First-principles data

Crystal  Space group  System  measured  Method  Remark  Result
GaBiO3  Pmc21, #26  -  -  LDA  -  hole mass (harmonic mean over directions) 1.139 m_e
TaVGe  P-62m, #189  -  -  MACE-MPA-0 (machine-learned potential)  -  elastic constant C44 119.7 GPa; highest zone-centre vibration of the computed cell 296.8 cm⁻¹; Poisson's ratio (Hill average) 0.294; longitudinal speed of sound in a polycrystal 5.356 km/s; transverse speed of sound in a polycrystal 2.892 km/s; elastic Debye temperature 388.3 K
RbC  Pnma, #62  (010)-oriented surface, 7.0 Å film  -  AM05  -  ionization energy 2.51 eV
Zn4Mg3O7  C2, #5  Cl_O defect (site 3 of 4), 1 in 14  -  r2SCAN  -  lattice constant a 10.33 Å; lattice constant b 4.644 Å; lattice constant c 7.351 Å; mean distance from the doped site to its 4 nearest neighbours 2.423 Å; change in volume per atom 5.593 %
WVNbTa  F-43m, #216  (110)-oriented surface, 9.0 Å film  -  r2SCAN  -  density of states within about 0.2 eV of the Fermi level 1.120 states/eV per atom
CdCa2AsSb  Cmc21, #36  -  -  LDA  -  formation energy -0.92 eV/atom
Nb2PtPd9  P4/mmm  -  -  r2SCAN  -  density of states within about 0.4 eV of the Fermi level 0.461 states/eV per atom
Sn2GeSi3N8  C2/m  -  -  r²SCAN+rVV10  -  calculated widest gap near the Fermi level 1.532 eV; calculated gap between filled and empty levels 1.532 eV
In2SbAsS6Se2  P1, #1  -  -  TASK  -  calculated band gap 2.62 eV
HNiOCl  R3m, #160  (010)-oriented surface, 9.7 Å film  -  TASK  -  net magnetic moment 0.50 μB/atom
YRuSi  P4/nmm  Ti substituting for Ru, 1 in 8  -  rMS-RPBEl  -  density of states within about 0.4 eV of the Fermi level 0.681 states/eV per atom
Rh3Ta  P63/mmc, #194  -  Rh3Ta (Pm-3m): volume = 14.38 Å³/atom (diffraction)  PBEsol  -  volume 14.2 Å³/atom
NaYCoWO6  P21  neutral Y vacancy, 40-atom cell, from the pure elements  -  LDA  doubtful: it includes the strain energy of another functional's geometry  formation energy 9.99 eV
WUB4  Cmmm, #65  -  -  HSE06  -  density of states within about 0.4 eV of the Fermi level 0.261 states/eV per atom; spin polarisation near the Fermi level -8.98 %
CdNaAs  F-43m, #216  -  CdNaAs (Pnma): volume = 22.71 Å³/atom (diffraction)  r2SCAN  -  volume 23.4 Å³/atom
Ta2Rh2In  I4/mmm  -  -  r2SCAN  -  calculated band gap 0.00 eV
ZrSc4N4  I4/m, #87  -  -  HSE06  -  density of states within about 0.2 eV of the Fermi level 0.249 states/eV per atom
ScYCS  R3m, #160  Pb_Y defect, 1 in 13  -  PBEsol  -  density of states within about 0.4 eV of the Fermi level 0.140 states/eV per atom
Ir4NbMg3  P4/mmm, #123  Pb_Mg defect (site 3 of 3), 1 in 12  -  LDA  -  density of states within about 0.4 eV of the Fermi level 0.211 states/eV per atom
γ-titanium aluminide  -  Ag_Al defect, 1 in 16  -  PBEsol  -  substitution energy 0.74 eV
PtMo5Nb6  Immm, #71  (001)-oriented surface, 13.5 Å film  -  HSE12  -  work function 4.64 eV
NiPo  P63/mmc  -  -  PBEsol  -  volume 19.6 Å³/atom
Zn2Rh4MgGe  P4/mmm, #123  neutral Zn_Rh defect, 32-atom cell, from the pure elements  -  PET-OMat-S (machine-learned potential)  -  formation energy 0.93 eV
CuBaAs  P213, #198  -  -  PET-OMAD-S+D3(BJ) (machine-learned potential)  -  formation energy -0.70 eV/atom